DFT results

WNbS2Se2 in #156, under biaxial strain of -2.4% in the (0001) plane | DFT-r2SCAN | density of states N(E) averaged over approximately EF ± 0.2 eV 0.429 states/eV per atom
Pb3C2Ge in Imm2 | r2SCAN+rVV10 | density of states N(E) averaged over approximately EF ± 0.2 eV 0.156 states/eV per atom
hexagonal WC in P-6m2, on the lattice of WN | DFT-r2SCAN | density of states N(E) averaged over approximately EF ± 0.2 eV 0.113 states/eV per atom
VSrSb2 in #139 | DFT-PBE (remark: not the ground state) | density of states N(E) averaged over approximately EF ± 0.2 eV 0.575 states/eV per atom | near-EF spin polarization -19.58 % | maximum local spin moment 0.669 μB
Pd2AuGe in #225 | DFT-PBEsol | density of states N(E) averaged over approximately EF ± 0.2 eV 0.575 states/eV per atom | Fermi velocity averaged over the Fermi surface 6.360 10⁵ m/s
Cd2BaSe3 in #65, at p = 2 GPa | DFT-PBEsol | density of states N(E) averaged over approximately EF ± 0.2 eV 0.215 states/eV per atom
NiCu3Al4 in P4/mmm, +1.5% biaxial strain in the (110) plane, other dimensions held | DFT-PBEsol | density of states N(E) averaged over approximately EF ± 0.2 eV 0.248 states/eV per atom | strain energy Es 5.410 meV atom⁻¹ | direction-averaged in-plane stress σip (positive for tension) 4.571 GPa
Fe5Co4Pd in P4/mmm, +0.5% biaxial strain in the (001) plane | DFT (LDA) | density of states N(E) averaged over approximately EF ± 0.2 eV 0.812 states/eV per atom | near-EF spin polarization -65.30 % | maximum local spin moment 2.795 μB
InAg in #12, (001) biaxial strain, ε∥ = +3%, ε⊥ = 0 | LDA (VWN) | density of states N(E) averaged over approximately EF ± 0.2 eV 0.330 states/eV per atom | Fermi velocity averaged over the Fermi surface 11.76 10⁵ m/s
CrMo2Sc in #10, under biaxial strain of +2% in the (100) plane | DFT-r2SCAN | density of states N(E) averaged over approximately EF ± 0.2 eV 0.957 states/eV per atom | Fermi velocity averaged over the Fermi surface 3.725 10⁵ m/s
rock-salt YSe in Fm-3m | LAK | density of states N(E) averaged over approximately EF ± 0.2 eV 0.505 states/eV per atom | Fermi velocity averaged over the Fermi surface 8.467 10⁵ m/s
L10 FeNi in #123, shear strain of +1.8% between the [110] and [001] directions | DFT-r2SCAN | density of states N(E) averaged over approximately EF ± 0.2 eV 0.591 states/eV per atom | Fermi velocity averaged over the Fermi surface 5.288 10⁵ m/s | near-EF spin polarization -56.73 % | maximum local spin moment 2.910 μB | strain energy Es 1.262 meV atom⁻¹ | shear stress 2.096 GPa; vs expt.: unstrained FeNi (alloy, Fm-3m): ordered moment 2.6 μB (for Fe, neutron diffuse scattering)
ordered Hf0.75Ti0.25N in #221, under biaxial strain of +2% in the (111) plane | DFT-PBEsol | density of states N(E) averaged over approximately EF ± 0.2 eV 0.371 states/eV per atom | strain energy Es 12.48 meV atom⁻¹ | direction-averaged in-plane stress σip (positive for tension) 9.455 GPa
In3AlN3Sb in Pmm2, +1.2% shear strain between [100] and [001] | DFT-PBEsol | density of states N(E) averaged over approximately EF ± 0.2 eV 0.160 states/eV per atom | strain energy Es 0.381 meV atom⁻¹ | shear stress 0.565 GPa
In2Tl in #191 | DFT (LDA) | density of states N(E) averaged over approximately EF ± 0.2 eV 0.495 states/eV per atom | Fermi velocity averaged over the Fermi surface 9.972 10⁵ m/s
CdFeOS in R3m | DFT-PBEsol | density of states N(E) averaged over approximately EF ± 0.2 eV 0.703 states/eV per atom | Fermi velocity averaged over the Fermi surface 1.890 10⁵ m/s | near-EF spin polarization -54.14 % | maximum local spin moment 3.261 μB